Calculated properties

- trirutile-type NiTa<sub>2</sub>O<sub>6</sub>, Ta-site Ag, 1 in every 8 substituted: r²SCAN+rVV10 theoretical largest energy gap near the Fermi level 0.916 eV, theoretical gap between the highest occupied and lowest unoccupied levels 0.034 eV
- RuAgF<sub>6</sub> (R-3, rhombohedral): optB88-vdW theoretical largest energy gap near the Fermi level 0.509 eV, theoretical gap between the highest occupied and lowest unoccupied levels 0.509 eV
- β′-MoO<sub>3</sub> (P2<sub>1</sub>/c, monoclinic): r2SCAN meta-GGA theoretical largest energy gap near the Fermi level 1.692 eV, theoretical gap between the highest occupied and lowest unoccupied levels 1.692 eV [experiment: MoO3 (Pnma): band gap 2.8 eV (powder, diffuse reflectance)]
- Cu2ZnSnS4 (Pmn21): HSE06 hybrid DFT (remark: doubtful) theoretical largest energy gap near the Fermi level 1.228 eV
- Cs<sub>5</sub>Nb<sub>2</sub>S<sub>4</sub>Cl<sub>9</sub> (Immm, orthorhombic), Cl-site Te (site 2 of 3), 1 in every 18 substituted: r²SCANh (remark: doubtful) theoretical largest energy gap near the Fermi level 1.210 eV
- Sr<sub>2</sub>GeTe<sub>4</sub> (Ama2, orthorhombic), Te-site I (site 3 of 3), 1 in every 16 substituted: optB88-vdW theoretical largest energy gap near the Fermi level 0.568 eV, theoretical gap between the highest occupied and lowest unoccupied levels 0.000 eV
- LaInF<sub>6</sub> (Fm-3m, cubic), F-site S, 1 in every 24 substituted: HSE06 hybrid DFT theoretical largest energy gap near the Fermi level 2.761 eV, theoretical gap between the highest occupied and lowest unoccupied levels 2.544 eV, total spin magnetic moment of the cell 1 μB, maximum local spin moment 0.702 μB
- ZnS (P3m1, trigonal): TASK theoretical largest energy gap near the Fermi level 3.904 eV, theoretical gap between the highest occupied and lowest unoccupied levels 3.904 eV [experiment: ZnS (phase not stated): band gap 3.66 eV (300 K)]